{"compound": "Ni4InGe3", "space_group": "Im-3m, #229", "method": "PET-OMat-S (machine-learned potential)", "V/N [Å³/atom]": 13.8}
{"compound": "Mg4Te3O", "space_group": "P-43m", "method": "TM", "theoretical minimum direct band gap [eV]": 0.511}
{"compound": "Ta5Pd", "space_group": "Cmmm, #65", "method": "EAM (force field)", "V/N [Å³/atom]": 17.9}
{"compound": "AgCa2Br5", "space_group": "C2/c", "method": "DFT-PBEsol", "remark": "doubtful", "hole effective mass m_h* harmonically averaged over directions [m_0]": 0.864}
{"compound": "KCu2SbSe4", "space_group": "I-42m, #121", "method": "DFT-r2SCAN", "enthalpy of formation [eV per atom]": -0.40}
{"compound": "NbGe", "space_group": "P6_3/mmc, #194", "method": "DFT-r2SCAN", "theoretical density [g/cm³]": 7.598, "average distance from each atom to its closest neighbor [Å]": 2.639, "a-axis length [Å]": 3.910, "cell length c [Å]": 5.465, "mean distance d_avg of the 6 nearest atoms from the Nb site [Å]": 2.639}
{"compound": "CdSnGe2P4", "space_group": "I-4, #82", "method": "DFT (LDA)", "density of states within about 0.2 eV of the Fermi energy [states/eV per atom]": 0.328}
{"compound": "hexagonal BN", "method": "r²SCAN+rVV10", "V/N [Å³/atom]": 8.8, "experiment": "volume 9.04 Å³/atom (diffraction)"}
{"compound": "SrAuLiSi2", "space_group": "I-4m2, #119", "method": "DFT-r2SCAN", "300 K lattice-scattering resistivity in the basal plane [μΩ cm]": 20.11, "ρ_ph(300 K) along c [μΩ cm]": 13.51, "e-ph coupling constant": 0.341, "electron mean free path λ (300 K) [nm]": 9.572}
{"compound": "ordered Hf0.5Zr0.5Pb2", "space_group": "P-1, #2", "method": "DFT-r2SCAN", "bulk modulus K [GPa]": 79}
{"compound": "BaLaCa2Pt", "space_group": "P4/mmm, #123", "method": "PET-OMat-S (machine-learned potential)", "V/N [Å³/atom]": 39.2}
{"compound": "Cd2Ni3Si", "space_group": "R-3m, #166", "method": "DFT-PBEsol", "density of states within about 0.2 eV of the Fermi energy [states/eV per atom]": 0.403}
{"compound": "AuPO4", "space_group": "I-4, #82", "method": "HLE16", "relative permittivity ε_r (electronic contribution, averaged over directions)": 5.690, "polarization-averaged long-wavelength refractive index": 2.385}
{"compound": "Rb2SCl4I2", "space_group": "I4/mmm, #139", "method": "WC", "theoretical minimum direct band gap [eV]": 0.851}
{"compound": "MgHgZnSe3", "space_group": "P3m1, #156", "method": "DFT-r2SCAN", "frequency of the lowest Γ-point optical mode (negative values denote imaginary frequencies) [cm⁻¹]": 27.89}
{"compound": "Ag2TeI4", "space_group": "I4/m, #87", "system": "+1.6% biaxial strain parallel to (100)", "method": "DFT-PBEsol", "remark": "without LO-TO splitting", "highest optical phonon frequency at Γ [cm⁻¹]": 142}
{"compound": "IrCu", "space_group": "P4mm", "method": "HSE12", "density of states within about 0.2 eV of the Fermi energy [states/eV per atom]": 0.537}
{"compound": "GeZr4S3Se7", "space_group": "P3m1, #156", "method": "SevenNet-l3i5+D3(BJ) (machine-learned potential)", "remark": "without LO-TO splitting", "highest optical phonon frequency at Γ [cm⁻¹]": 345}
{"compound": "Rb2AuCl", "space_group": "Cmcm", "system": "-2.4% uniaxial strain along [010]", "method": "DFT-r2SCAN", "strain energy E_s [meV/atom]": 1.835, "applied uniaxial stress (σ > 0 for tension) [GPa]": -0.691}
{"compound": "AuGaSn", "space_group": "F-43m", "method": "MS-B86bl", "enthalpy of formation [eV per atom]": -0.23}
{"compound": "Sc3In2GaN6", "space_group": "P-3m1, #164", "method": "PET-OMAD-S (machine-learned potential)", "G_VRH [GPa]": 89.78, "aggregate Young's modulus Y (VRH) [GPa]": 233.3, "single-crystal elastic constant C11 [GPa]": 356.7, "single-crystal elastic constant C12 [GPa]": 138.5, "single-crystal elastic constant C13 [GPa]": 100.3, "single-crystal elastic constant C33 [GPa]": 352.3}
{"compound": "Ba3Lu4O9", "space_group": "R3, #146", "method": "DFT-r2SCAN", "frequency of the lowest Γ-point optical mode (negative values denote imaginary frequencies) [cm⁻¹]": 33.93, "relative permittivity ε_r (electronic contribution, averaged over directions)": 4.011, "polarization-averaged long-wavelength refractive index": 2.003, "optical birefringence (extraordinary minus ordinary)": 0.035}
{"compound": "Ta2Ti2CN3", "space_group": "Pm, #6", "system": "using the Ta2W2CN3 cell parameters", "method": "LAK", "density of states within about 0.2 eV of the Fermi energy [states/eV per atom]": 0.236, "spin polarization ratio near the Fermi energy [%]": -11.44, "maximum spin magnetic moment on a single atom [μB]": 0.754}
{"compound": "Al2Ga3N4P", "space_group": "Imm2, #44", "method": "DFT-PBEsol", "longitudinal acoustic velocity (polycrystalline average) [km/s]": 7.656, "polycrystalline transverse sound velocity [km/s]": 4.318, "Debye temperature Θ_D from the average sound velocity [K]": 615.9}